Computed values

nickel monosilicide in No. 59 by r2SCAN -> lattice constant a 2.953 Å, lattice constant b 3.282 Å, lattice constant c 4.671 Å [experiment: a = 3.027 Å (powder XRD, on the paper's own axes)]
CdZnO<sub>2</sub> in No. 156, Sn<sub>Cd</sub> (site 2 of 3), 16.7% Sn by PBEsol -> lattice constant a 3.366 Å, lattice constant c 17.10 Å, mean distance from the doped site to its 4 nearest neighbours 2.295 Å, change in volume per atom 1.082 %
SrAl2Si2 in P-3m1 by PBEsol -> lattice constant a 4.180 Å, lattice constant c 7.338 Å, density 2.958 g/cm³, mean distance to the nearest neighbour 2.646 Å, shortest distance between two atoms 2.522 Å [experiment: a = 4.19, c = 7.429 Å (trigonal CaAl2Si2-type, powder XRD)]
Mo<sub>3</sub>MnAl<sub>2</sub> in No. 99 by PBEsol -> lattice constant a 3.092 Å, lattice constant c 8.955 Å, density 7.693 g/cm³, mean distance to the nearest neighbour 2.591 Å, mean distance from Mn to its 14 nearest neighbours 2.787 Å
InH2F in P4/mmm, Cd substituting for In, 1 in 8 by PBE -> lattice constant a 3.773 Å, lattice constant c 4.350 Å, mean distance from the doped site to its 4 nearest neighbours 1.908 Å, change in volume per atom -0.749 %
HfTa<sub>2</sub>C<sub>3</sub> in No. 10, Si<sub>C</sub> (site 2 of 4), 16.7% Si by r2SCAN -> lattice constant a 5.685 Å, lattice constant b 3.242 Å, lattice constant c 8.172 Å, mean distance from the doped site to its 6 nearest neighbours 2.523 Å, change in volume per atom 8.993 %
YRu<sub>2</sub>Si<sub>2</sub> in No. 139, Hf<sub>Y</sub>, 1 in 5 by r2SCAN -> lattice constant a 4.150 Å, lattice constant c 9.446 Å, mean distance from the doped site to its 18 nearest neighbours 3.182 Å, change in volume per atom -1.750 %
Pt<sub>3</sub>PdSi<sub>4</sub> in No. 6, As<sub>Si</sub> (site 1 of 4), 25% As by PBE -> lattice constant a 5.798 Å, lattice constant b 3.628 Å, lattice constant c 6.069 Å, mean distance from the doped site to its 8 nearest neighbours 2.728 Å, change in volume per atom 4.326 %